At the DFT-PBE level, LuAlO₃ (No. 194) shows a computed band-gap energy of 3.4 eV.
According to LAK, CdZn₂O₃ (No. 156) (using the MgZn₂O₃ cell parameters) has a computed band-gap energy of 0.0 eV.
At the DFT-r2SCAN level, CdMnS₂ (No. 156) (remark: not the ground state) shows a computed band-gap energy of 1.0 eV. Measurements on Mn0.5Cd0.5S (alloy) find an optical gap of 2.24 eV (powder, direct-gap plot, (αhν)^2, diffuse reflectance Tauc plot).
According to DFT-r2SCAN, LuNi4P2 (P42/mnm) (+1.5% biaxial strain in the (100) plane, other dimensions held) has a computed band-gap energy of 0.0 eV. Experiment gives unstrained LuNi4P2 (P42/mnm) a band gap of 0 eV (a metal, no gap).
At the DFT (LDA) level, Cd₂HgCl₆ (No. 71) (remark: doubtful) shows a computed band-gap energy of 1.6 eV.
At the RPBE level, GeSi₅C₅Sn (No. 146) (biaxial ε_∥ = -1%, (0001) plane) shows a computed band-gap energy of 1.7 eV.
At the DFT (LDA) level, AlInGa₆As₈ (No. 121) ([100] axis strained uniaxially by +0.5%) shows a computed band-gap energy of 0.5 eV.
According to GW (G0W0 from PBE), c-ZrO₂ has a computed band-gap energy of 4.7 eV. In the lab, it shows a band gap of 5.8 eV (cubic fluorite, indirect).